{"formula": "high-temperature hexagonal Cl3CsCu", "xc": "PW91", "density of states within about 0.2 eV of the Fermi level [states/eV per atom]": 0.824, "spin polarisation near the Fermi level [%]": -97.98, "largest spin moment on one atom [μB]": 0.531, "observed": "Cl3CsCu (P6122): ordered moment = 0.58 μB (for Cu, at 4.2 K, by neutron diffraction, on a single crystal)"}
{"formula": "hexagonal ordered Na0.75Li0.25S", "sg": "P-6m2", "case": "-1% [0001] uniaxial strain", "xc": "HSE06@PBE", "theoretical band gap [eV]": 2.27}
{"formula": "monoclinic ordered GeS0.5Te0.5", "sg": "Cm", "case": "-1% equibiaxial strain in (001)", "xc": "PBE0", "theoretical band gap [eV]": 1.39}
{"formula": "orthorhombic Sb2Se3", "sg": "Pnma", "case": "ε = +3% along [010], all other strain components zero", "xc": "LDA", "theoretical band gap [eV]": 0.62, "observed": "unstrained Sb2Se3 (orthorhombic, Pnma): band gap = 1.2 eV"}
{"formula": "monoclinic CrCs6O7Ti", "sg": "Pc", "xc": "PBE+U", "largest spin moment on one atom [μB]": 1.960}
{"formula": "Pb3C2Ge", "sg": "P3m1", "case": "at 6 GPa", "xc": "PBEsol", "theoretical band gap [eV]": 0.00}
{"formula": "hexagonal MoS8TaW2", "sg": "P-6m2", "case": "-0.5% equibiaxial strain in (0001)", "xc": "PBE+D3(BJ)", "lattice constant a [Å]": 3.174, "lattice constant c [Å]": 24.12, "density [g/cm³]": 7.110, "mean distance to the nearest neighbour [Å]": 2.417, "shortest distance from W to its first shell of neighbours [Å]": 2.411, "longest distance from W to its first shell of neighbours [Å]": 2.411}
{"formula": "LaYAl2O6", "sg": "R32", "case": "+1.2% biaxial strain in the (0001) plane", "xc": "PET-OMat-S (machine-learned potential)", "volume [Å³/atom]": 11.0}